We ran DFT (r2SCAN) on Hf2BO (space group Fd-3m) and found that its magnetic moment is 0.00 μB/atom.
When ScMoB4 (space group Pbam) is calculated with r²SCAN+rVV10, the magnetic moment is 0.00 μB/atom.
We ran DFT (r2SCAN) on LuBaHO2 (space group P3221) and found that its computed band gap is 4.35 eV.
When the (100) surface of KBa2VO5 (space group I4/mcm) is calculated with DFT (r2SCAN), the ionization potential is 3.39 eV.
When Sr2Mg7As6 (space group P-31m) is calculated with DFT (r2SCAN), the density is 3.68 g/cm³, the energy above competing phases is 37 meV/atom and the cohesive energy is 3.19 eV/atom.
We ran r²SCAN+U+rVV10 on GeV2F12 (space group P21) and found that its density is 3.75 g/cm³ and its energy above competing phases is 25 meV/atom.
When WMo2Te6 (space group Cm) is calculated with r²SCAN+rVV10, the bulk modulus is 39 GPa.
When Cu5Na5O6F2 (space group P21/m) is calculated with DFT (r2SCAN) (remark: the magnetic order is undecided), the largest atomic moment is 0.60 μB, the magnetisation is 0.11 T, the size of the spin polarisation at Fermi level is 82 % and the lead of parallel spins over the best other order is 0.0 meV per magnetic atom.
We ran r²SCAN+rVV10 on CsPd2AlGe (space group I4/mmm) and found that its magnetic moment is 0.00 μB/atom.
When cesium ruthenium oxide (CsRu3O6) (space group P21/m) is calculated with r²SCAN+U, the bulk modulus is 54 GPa.
We ran r²SCAN+rVV10 on Ga2PtNi2La5Si3BrF (space group R3m) and found that its volume is 22.3 Å³/atom.
In the lab, ThPd3 (P63/mmc) shows a formation enthalpy of -344 kJ/mol (give or take 0.033, by high-temperature direct synthesis calorimetry). When ThPd3 intermetallic (space group Pm-3m) is calculated with DFT (r2SCAN), the formation energy is -0.91 eV/atom.
We ran DFT (r2SCAN) on AlCuP2Se6 (space group R3) and found that its computed least direct gap is 1.74 eV.
We ran HSE06 with spin-orbit coupling where it matters, at 300 K on CaMgTe2 (space group P-3m1) and found that its density-of-states mass of the holes in HSE06 is 0.65 mₑ.
When NbRuSi2 (space group Pnma) is calculated with DFT-LDA, the shear modulus is 123 GPa and the Young's modulus is 313 GPa.
When cesium magnesium selenide (Cs4MgSe3) (space group P-1) is calculated with hybrid DFT (HSE06), the computed least direct gap is 3.13 eV and the computed band gap with spin-orbit coupling is 3.00 eV.
We ran r²SCANh on Ti7CaBa31SiN32 (space group P1) and found that its volume is 20.9 Å³/atom.
When the calcite-type AlBO3 (10-14) surface is calculated with band alignment in G0W0 (on r²SCAN's bands), the ionisation energy by G0W0 at the most stable face is 10.25 eV and the electron affinity by G0W0 at the most stable face is 0.79 eV.
When the (201) surface of CaAu3Ga4 (space group P4/mmm) is calculated with r²SCAN+rVV10, the surface energy is 1.09 J/m2.
Experiment gives RbF (Fm-3m) a cohesive energy of 3.55 eV per atom. Experiment gives RbF (NaCl structure, Fm-3m) a density of 3.844 g/cm³ (298 K, X-ray density, X-ray diffraction). We ran DFT (r2SCAN) on RbF (space group Pm-3m) and found that its density is 4.51 g/cm³, its energy above competing phases is 52 meV/atom and its cohesive energy is 3.63 eV/atom.
We ran the study of doping limits (r²SCAN+rVV10, against HSE06's band edges) on strontium tin selenide (Sr2SnSe3) (space group C2/m) and found that its p-type doping limit above the valence-band top is 0.35 eV, its n-type doping limit below the conduction-band bottom is 1.16 eV and its lower doping limit is 0.35 eV.
We ran DFT (r2SCAN) on potassium niobium oxide (KNb8O14) (space group P2/m) and found that its formation energy is -2.60 eV/atom.
We ran DFT (r2SCAN) on Na3PtAg2Sn3 intermetallic (space group Pnma) and found that its computed band gap is 0.00 eV.
We ran DFT (r2SCAN) on Sn4Nb6Hf4MgC8 (space group P2/m) and found that its volume is 15.5 Å³/atom.
We ran DFT (r2SCAN) on Rb2NaInF6 (space group Fm-3m) and found that its shear modulus is 26 GPa and its Young's modulus is 64 GPa.
We ran DFT (r2SCAN) on zirconium cadmium nitride (Zr36Cd18N19) (space group Amm2) and found that its volume is 16.8 Å³/atom.
When ScCu24Al7 intermetallic (space group Pm-3m) is calculated with DFT (r2SCAN), the volume is 12.3 Å³/atom.
When the (0001) face of nickel gallium telluride (Ni3GaTe2) (space group P63/mmc) (slab: large) is calculated with DFT (r2SCAN), the adsorption energy of OH by r2SCAN is 1.50 eV, the adsorption energy of OOH by r2SCAN is 4.75 eV and the adsorption energy of OH less that of OOH by r2SCAN is -3.24 eV.
When yttrium cadmium selenide (Y2CdSe4) (space group Pnma) is calculated with r²SCAN+rVV10, the formation energy is -1.75 eV/atom.
When silver magnesium cadmium telluride (AgMg8Cd7Te16) (space group P-4) is calculated with DFT (r2SCAN), the shear modulus is 10 GPa and the Young's modulus is 28 GPa.
When Er2Au (space group Pnma) is calculated with DFT (r2SCAN), the formation energy is -0.76 eV/atom.
We ran DFT (r2SCAN) on indium aluminum oxide (InAlO3) (space group P63mc) and found that its shear modulus is 97 GPa and its Young's modulus is 253 GPa.